DFT results

With HSE, we obtain for Ba$_{2}$CdB$_{6}$O$_{12}$ (R$\bar{3}$) a calculated band gap of 6.26 eV. When Ba2CdB6O12 (R-3) is measured, the band gap is 4.59 eV (powder, UV-vis-NIR diffuse reflectance).

Calculations on Sr$_{3}$Ge$_{5}$ (Fdd2) with r²SCAN yield a calculated band gap of 0.00 eV.

With HSE, we obtain for 6H-perovskite Ba$_{3}$ZnOs$_{2}$O$_{9}$ a calculated band gap of 2.40 eV.

Calculations on SrCaFeNbO6 (F-43m) with HSE yield a calculated band gap of 3.52 eV.